ordered Hf0.4Zr0.6Se2 (C2/m), nanosheet, number of layers: 2
functional: HSE06+D3
calculated band gap: 1.1 eV

Heusler SnNiRh2
functional: HSE
calculated band gap: 0.0 eV

GaCd2CuTe2S2 (C2)
functional: HSE12s
calculated band gap: 1.7 eV

BaSrSi (barium strontium silicide) (Pnma)
functional: SG4
calculated band gap: 0.0 eV

iron thioindate(101) slab (I-42m), 4.9 Å thick film
functional: LDA+SOC
calculated band gap: 0.0 eV
expt.: bulk FeIn2S4 (alloy, Fd-3m): band gap = 1.45 eV (80 K, optical transmission)

Zr2Ta2Rh (I4/mmm), (110) surface, 9.4 Å film
functional: HSE
calculated band gap: 0.0 eV

Sn3TaS4Se4 (Pm), nanosheet, 1 layer thick
functional: DFT-LDA
calculated band gap: 0.0 eV

ordered CuZn0.5Hg1.5BSe4 (C2)
functional: BEEF-vdW
remark: doubtful: the gap is so narrow that the bands may be crossed or inverted
calculated band gap: 0.1 eV

Au6AgIn3 intermetallic (P21/m), (100) surface plane, 8.2 Å thick film
functional: r²SCAN
calculated band gap: 0.0 eV

Ti2Pd3Ag intermetallic (P4/mmm), (110) surface plane, 8.0 Å thick film
functional: HSE
calculated band gap: 0.0 eV

ordered Rb0.6Li0.4I(010) slab (Immm), 9.1 Å thick film
functional: r²SCAN+D3(BJ)-ATM
calculated band gap: 3.9 eV

Tl2Te3 (C2/c), (010) surface, 12.9 Å film
functional: r²SCAN
calculated band gap: 0.9 eV
expt.: bulk Tl2Te3 (C2/c): band gap = 0.68 eV

Ta2WC3 (tantalum tungsten carbide) (I4/mmm), (110) surface plane, 8.8 Å thick film
functional: HSE
calculated band gap: 0.0 eV

CaMgZn2Al intermetallic (I-4m2), (100) surface plane, 8.4 Å thick film
functional: HSE
calculated band gap: 0.0 eV

Rb2AgRhCl6 (rubidium silver rhodium chloride) (P-3m1)
functional: HISS
calculated band gap: 3.7 eV

Hf3Ru2Pd intermetallic, (101)-oriented film, roughly 12 Å in thickness, a {310} face of the cubic parent, outermost ruthenium substituted with osmium
functional: HSE
calculated band gap: 0.0 eV

Mn2TiS4 (manganese titanium sulfide) (C2/m), (010) surface plane, 6.6 Å thick film
functional: GGA-PBEsol
calculated band gap: 0.0 eV

Ga2PAs, (010) film, about 14 Å thick ({11-20} on the underlying hexagonal axes)
functional: OFR2
calculated band gap: 0.6 eV

barium bismuth oxyborate(110) slab (C2/m), 9.5 Å thick film
functional: TM
calculated band gap: 2.6 eV

ordered Sn0.5Ge0.5Bi2Te4 (Cm)
functional: r²SCAN+D3(BJ)
calculated band gap: 0.3 eV

BaIr2Sn2 (I4/mmm)
functional: r²SCAN
calculated band gap: 0.0 eV

LaIn3Bi2 intermetallic (C2/c), (001) surface plane, 18.4 Å thick film
functional: HSE
calculated band gap: 0.0 eV

germanium monosulfide (R3m)
functional: GLLB-SC
calculated band gap: 0.4 eV
expt.: GeS (Pnma): band gap = 1.8 eV (300 K)

α-VSr2O4(100) slab, 7.6 Å thick film
functional: GGA-PBEsol
calculated band gap: 0.0 eV
expt.: VSr2O4 (I4/mmm): band gap = 0.2 eV (film, optical conductivity)

Pb4CdS2Se3 (Cm)
functional: DFT-LDA
calculated band gap: 0.4 eV

ordered ScSe0.5S0.5(11-20) slab (P63/mmc), 3.7 Å thick film
functional: r²SCAN
calculated band gap: 0.0 eV

Sc2Fe3Al (P63/mmc)
functional: GGA-PBEsol
calculated band gap: 0.0 eV

La3RuIn intermetallic, (10-10)-oriented film, around 13 Å in thickness, indices relative to the ordered structure's axes, outermost La exchanged for Y
functional: HSE
calculated band gap: 0.0 eV

BiGaSnTe (bismuth gallium tin telluride) (R3m)
functional: HSE06+D3(BJ)
remark: doubtful
calculated band gap: 0.3 eV

CoNi3Cu2, (0001) film, about 12 Å thick
functional: r²SCAN
calculated band gap: 0.0 eV

PbSnZnCdAs4 (I-4)
functional: DFT-LDA
calculated band gap: 0.0 eV

SrMgGe (strontium magnesium germanide) (Pnma)
functional: HSE
calculated band gap: 0.4 eV